Computed values

compound; symmetry; case; functional; result; experiment
C₂SiTi; P3m1, no. 156; (0001)-plane biaxial strain: +3%, cell clamped out of plane; DFT-LDA; me* 0.87 m₀; -
monoclinic AlGaO₃; C2/m, no. 12; (001) in-plane biaxial strain of -1%; AM05; calculated Eg (direct) 3.617 eV; AlGaO3 (alloy, R-3c): band gap = 6.45 eV (film, XPS energy-loss onset)